DFT results

formula; symmetry; system; theory; volume [Å³ per atom]; experiment
Au2LiCsCl6; #119; under 3 GPa pressure; PBEsol+D3(BJ); 24; -
NiCo3Si8; #221; under 8 GPa pressure; GFN1-xTB (tight binding); 13; -
PdTe; #84; -; GGA-PBEsol; 24; PdTe (P63/mmc): volume 21.17 Å³/atom (diffraction)
InCuGeSe4; #82; (001) plane strained biaxially by -2%; r²SCAN; 25; -
rock-salt ZnS; #225; -; LDA; 16; ZnS (P63mc): volume 19.81 Å³/atom (diffraction)
TiSi3O8; #5; under 9 GPa pressure; MACE-MPA-0 (machine-learned potential); 12; -
Ga8P3As5; #3; under uniaxial strain of -2.25% in the [100] direction; GGA-PBEsol; 21; -
wurtzite CdS; -; (0001) plane strained biaxially by -1.5%; GGA-PBE; 26; unstrained CdS (P63mc): volume 25.12 Å³/atom (diffraction)